Simulation summary

Calculations on tetragonal KAu2As [I41/amd, No. 141] with HSEsol yield a formation enthalpy of -0.27 eV atom⁻¹. With r2SCAN+U, we obtain for VO [Pbcm] an atomic volume of 10.0 Å^3/atom. In the lab, VO (Fm-3m) shows a volume of 8.57 Å³/atom (diffraction). With r2SCAN, we obtain for CaCu4Ga [P-6m2] a mass per unit volume of 6.58 g/cm³, a formation energy with respect to competing phases of 0 meV/atom, a cohesive energy Ec of 3.63 eV atom⁻¹ and a DOS(EF) of 0.34 per eV per atom. Calculations on Ruddlesden-Popper Sr2HfO4 with a fit to the RPA's screening (on r2SCAN's bands) yield a screening parameter μ of 1.40 Å⁻¹. Calculations on orthorhombic Mg2PdO4 [Imma, No. 74] with r2SCAN yield a formation enthalpy of -1.94 eV atom⁻¹. With r2SCAN, we obtain for monoclinic Li2NiCoO4 [P2/m, No. 10] a mass per unit volume of 4.99 g/cm³, a formation energy with respect to competing phases of 2 meV/atom, a cohesive energy Ec of 4.64 eV atom⁻¹ and a DOS(EF) of 0.07 per eV per atom. With r2SCAN, we obtain for cubic CsSnBr3 [Pm-3m] a modulus of rigidity (G) of 10 GPa and an E of 26 GPa. Calculations on monoclinic K2CoI4 [P21/m, No. 11] with r2SCAN yield a magnetization M of 0.00 μB/atom. Calculations on orthorhombic RbKBiAs [P212121, No. 19] with r2SCAN+rVV10 yield a bulk modulus K of 17 GPa. Calculations on MnNbO4 [I41md] with r2SCAN+U yield an atomic volume of 11.2 Å^3/atom. With r2SCAN, we obtain for Li3LuBi2 [I-42d] an atomic volume of 27.1 Å^3/atom. With r2SCAN, we obtain for glaserite-type K3YV2O8 a mass per unit volume of 3.17 g/cm³, a formation energy with respect to competing phases of 6 meV/atom and a cohesive energy Ec of 5.57 eV atom⁻¹. Calculations on trigonal Ca2MnS3 [P-3m1, No. 164] with r2SCAN yield a magnetization M of 0.00 μB/atom. Calculations on cubic caesium arsenide (Cs3As) [Fm-3m, No. 225] with r2SCAN yield a theoretical minimum direct energy gap of 1.48 eV. With r2SCAN+rVV10, we obtain for tetragonal Ba2Eu2ON2 [I4/mmm, No. 139] (remark: the magnetic order is undecided) a max. atomic moment of 6.43 μ_B, a net magnetization of 1.07 T, a Fermi-level spin polarization magnitude of 86 % and an energy change from FM to the most stable non-FM ordering of 1 meV per magnetic atom. Calculations on cubic TmPt2In [Fm-3m, No. 225] with PBE yield an atomic volume of 19.2 Å^3/atom.